First-principles data

Compound; Space group; System; Method; Remark; Result; observed
SrHfO₃; R3̄c, rhombohedral; Nb_{Hf} defect, 1 out of 6; B3PW91; -; "calculated largest spacing between adjacent energy levels near the Fermi level 3.348 eV; calculated energy separation between the highest filled and lowest empty states 1.319 eV; total spin magnetic moment of the cell 1 Bohr magnetons; largest atomic spin magnetic moment 0.700 Bohr magnetons"; undoped SrHfO3 (cubic perovskite, Pm-3m): band gap = 6.1 eV
SnS2; R-3m; V substituting for Sn (site 2 of 2), 1 in 12; r2SCAN+D3(BJ); -; "calculated largest spacing between adjacent energy levels near the Fermi level 0.274 eV; calculated energy separation between the highest filled and lowest empty states 0.000 eV"; undoped SnS2 (CdI2 type, P-3m1): band gap = 2.22 eV (single crystal, 300 K, indirect, allowed transitions, optical absorption)
CdZnTe2; P1; -; CAM-B3LYP; -; "calculated largest spacing between adjacent energy levels near the Fermi level 4.175 eV; calculated energy separation between the highest filled and lowest empty states 4.175 eV"; -
NiAs-type BaO; -; As_{O} defect, 1 out of 24; N12; doubtful; calculated largest spacing between adjacent energy levels near the Fermi level 1.394 eV; undoped BaO (Fm-3m): band gap = 4.2 eV (single crystal)
SnGeSi₂O₈; P2, monoclinic; neutral V_{O} defect (site 1 of 4), 24-site supercell; LAK; -; "calculated largest spacing between adjacent energy levels near the Fermi level 3.272 eV; calculated energy separation between the highest filled and lowest empty states 3.272 eV"; -
NbVO5; Pnma; Ge substituting for O (site 3 of 4), 1 in 20; HSE; -; "calculated largest spacing between adjacent energy levels near the Fermi level 1.361 eV; calculated energy separation between the highest filled and lowest empty states 1.238 eV; total spin magnetic moment of the cell 2 Bohr magnetons"; -
In₃TiGa₅Sb₉; Cc, monoclinic; pair in the far arrangement; PBE0; -; "calculated largest spacing between adjacent energy levels near the Fermi level 1.633 eV; calculated energy separation between the highest filled and lowest empty states 1.633 eV; total spin magnetic moment of the cell 2 Bohr magnetons; largest atomic spin magnetic moment 0.976 Bohr magnetons"; -
ST12 Ge; -; Ni_{Ge} defect (site 1 of 2), 1 out of 48; HSE; -; "calculated largest spacing between adjacent energy levels near the Fermi level 0.307 eV; calculated energy separation between the highest filled and lowest empty states 0.307 eV"; -
ordered Cd₀.₁₂₅Zn₀.₈₇₅Te; P3m1, trigonal; neutral V_{Te} defect (site 4 of 8), 48-site supercell; HSE; -; "calculated largest spacing between adjacent energy levels near the Fermi level 1.930 eV; calculated energy separation between the highest filled and lowest empty states 1.930 eV"; -
K2GeF6; P-3m1; neutral F vacancy, 27-atom cell; vdW-DF-cx; -; "calculated largest spacing between adjacent energy levels near the Fermi level 3.332 eV; calculated energy separation between the highest filled and lowest empty states 0.847 eV"; -
RbGeF₂Cl; P2₁/m, monoclinic; -; TASK; -; "calculated largest spacing between adjacent energy levels near the Fermi level 5.052 eV; calculated energy separation between the highest filled and lowest empty states 5.052 eV"; -
RbHg2F5; Immm; Cu substituting for Hg, 1 in 10; HSE; -; "calculated largest spacing between adjacent energy levels near the Fermi level 3.274 eV; calculated energy separation between the highest filled and lowest empty states 3.274 eV; total spin magnetic moment of the cell 1 Bohr magnetons; largest atomic spin magnetic moment 0.817 Bohr magnetons"; -
Ag₃PSe₄; Pmn2₁, orthorhombic; Bi_{Ag} defect (site 2 of 2), 1 out of 12; HSE; -; "calculated largest spacing between adjacent energy levels near the Fermi level 1.435 eV; calculated energy separation between the highest filled and lowest empty states 1.435 eV"; -
Zr₃GeO₈; I4̄2m, tetragonal; -; mBJ; -; "calculated largest spacing between adjacent energy levels near the Fermi level 5.066 eV; calculated energy separation between the highest filled and lowest empty states 5.066 eV"; -
GeSi₂N₄; P2₁/m, monoclinic; Ga_{Si} defect (site 2 of 2), 12.5% Ga substitution; DD-r2SCANH; -; "calculated largest spacing between adjacent energy levels near the Fermi level 3.670 eV; total spin magnetic moment of the cell 1 Bohr magnetons; largest atomic spin magnetic moment 0.527 Bohr magnetons"; -
TiRuAl₂; F4̄3m, cubic; -; HSE; -; "calculated largest spacing between adjacent energy levels near the Fermi level 0.885 eV; calculated energy separation between the highest filled and lowest empty states 0.885 eV"; -
LiNbO3-type MgTiO3; R3c; Ce substituting for Ti, 1 in 14; GGA-PBEsol; -; "calculated largest spacing between adjacent energy levels near the Fermi level 2.441 eV; calculated energy separation between the highest filled and lowest empty states 2.441 eV"; undoped MgTiO3 (geikielite, R-3): band gap = 3.7 eV
Sr₂CaPbS₄; P2/m, monoclinic; -; GGA-PBEsol; -; "calculated largest spacing between adjacent energy levels near the Fermi level 2.082 eV; calculated energy separation between the highest filled and lowest empty states 2.082 eV"; -
chalcopyrite MgSiP₂; -; Mo_{Mg} defect, 10% Mo substitution; HSE; doubtful; calculated largest spacing between adjacent energy levels near the Fermi level 1.055 eV; undoped MgSiP2 (chalcopyrite, I-42d): band gap = 2.34 eV (UV-vis-NIR transmittance)
Ca₃MgO₄; Cmmm, orthorhombic; Sb_{Mg} defect, 1 out of 4; HSE; -; "calculated largest spacing between adjacent energy levels near the Fermi level 2.436 eV; calculated energy separation between the highest filled and lowest empty states 0.000 eV"; -
BaGeOsO₆; P312, trigonal; -; HSE; doubtful; calculated largest spacing between adjacent energy levels near the Fermi level 1.430 eV; -
Ca₄TiN₄; P1̄, triclinic; Sc_{Ti} defect, 1 out of 4; r2SCAN0; doubtful: the run may have ended in a false, metastable or unconverged electronic or spin state; "calculated largest spacing between adjacent energy levels near the Fermi level 2.170 eV; calculated energy separation between the highest filled and lowest empty states 0.000 eV; total spin magnetic moment of the cell 0.500 Bohr magnetons; largest atomic spin magnetic moment 0.264 Bohr magnetons"; -
GdTlS2; R-3m; neutral Tl interstitial, 28-atom cell; HSE; -; "calculated largest spacing between adjacent energy levels near the Fermi level 1.456 eV; calculated energy separation between the highest filled and lowest empty states 0.000 eV; total spin magnetic moment of the cell 48 Bohr magnetons; largest atomic spin magnetic moment 6.861 Bohr magnetons"; -
CsBaIrH6; F-43m; -; HSE; -; "calculated largest spacing between adjacent energy levels near the Fermi level 4.160 eV; calculated energy separation between the highest filled and lowest empty states 4.160 eV"; -